Computed values

[DFT-r2SCAN] NiCo [P2/m]: density of electronic states g(E) within roughly 0.2 eV on either side of the Fermi level = 0.942 states/eV per atom, spin polarization near the Fermi level = -72.00 %, maximum atom-resolved spin moment = 1.896 μ_B [experiment: NiCo (alloy, Fm-3m): ordered moment = 1.8 μB (for Co, neutron diffuse scattering)]
[DFT-PBEsol] RuFe [P4/mmm] (remark: doubtful): density of electronic states g(E) within roughly 0.2 eV on either side of the Fermi level = 1.347 states/eV per atom, Fermi-surface average of vF = 4.439 10⁵ m/s
[PW91] NbTa₂TiN₄ [P2/m]: density of electronic states g(E) within roughly 0.2 eV on either side of the Fermi level = 0.434 states/eV per atom
[DFT-PBE] Nb₄TaN₅ [Cm]: density of electronic states g(E) within roughly 0.2 eV on either side of the Fermi level = 0.097 states/eV per atom
[DFT (LDA)] MnLiAgS₂ [I4̄m2] (remark: not the ground state): density of electronic states g(E) within roughly 0.2 eV on either side of the Fermi level = 0.466 states/eV per atom, spin polarization near the Fermi level = 10.48 %, maximum atom-resolved spin moment = 3.596 μ_B
[DFT-PBEsol] CuAl₂ [P3̄m1], +1.5% uniaxial strain along [1-100]: density of electronic states g(E) within roughly 0.2 eV on either side of the Fermi level = 0.243 states/eV per atom, Fermi-surface average of vF = 9.976 10⁵ m/s, strain energy = 0.974 meV per atom, uniaxial stress σ (positive in tension) = 1.731 GPa
[DFT-r2SCAN] MoBiCrSb₃ [Pm], +2.4% uniaxial strain along [100]: density of electronic states g(E) within roughly 0.2 eV on either side of the Fermi level = 0.340 states/eV per atom, spin polarization near the Fermi level = -58.13 %, maximum atom-resolved spin moment = 3.559 μ_B
[DFT-PBE] Mo₇W [P2/m], +1.6% biaxial strain in the (100) plane, other dimensions held: density of electronic states g(E) within roughly 0.2 eV on either side of the Fermi level = 0.647 states/eV per atom, average in-plane stress (σxx + σyy)/2 (tensile > 0) = 8.897 GPa
[DFT-PBEsol] Cu3Au-type PbPt₃: density of electronic states g(E) within roughly 0.2 eV on either side of the Fermi level = 0.284 states/eV per atom, Fermi-surface average of vF = 3.047 10⁵ m/s, G_VRH = 51.68 GPa, polycrystalline Young's modulus (Hill) = 143.0 GPa, stiffness matrix element C11 = 255.2 GPa, stiffness matrix element C12 = 180.6 GPa
[DFT-PBE] CoAgSn8 [C222]: density of electronic states g(E) within roughly 0.2 eV on either side of the Fermi level = 0.389 states/eV per atom
[DFT-PBEsol] AgSb₂Au [Cmmm], at 4.5 GPa: density of electronic states g(E) within roughly 0.2 eV on either side of the Fermi level = 0.383 states/eV per atom, Fermi-surface average of vF = 12.29 10⁵ m/s
[DFT (LDA)] TiMoS4 [P-6m2], +1.5% uniaxial strain along [1-100], other dimensions held (remark: doubtful: the average over energy may be far from the value at the Fermi level itself, and can even change the other way): density of electronic states g(E) within roughly 0.2 eV on either side of the Fermi level = 0.237 states/eV per atom
[DFT (LDA)] SbAlP2 [R3m] (remark: doubtful): density of electronic states g(E) within roughly 0.2 eV on either side of the Fermi level = 0.105 states/eV per atom
[DFT (LDA)] Ag2CdTiO4 [P-3m1]: density of electronic states g(E) within roughly 0.2 eV on either side of the Fermi level = 0.870 states/eV per atom
[DFT-PBEsol] TiEuO₃ [Pm3̄m], -2.4% biaxial strain in the (110) plane (remark: doubtful): density of electronic states g(E) within roughly 0.2 eV on either side of the Fermi level = 0.713 states/eV per atom, spin polarization near the Fermi level = 74.05 %
[r²SCAN+rVV10] NbMoS₂Se₂ [P6̄m2]: density of electronic states g(E) within roughly 0.2 eV on either side of the Fermi level = 0.430 states/eV per atom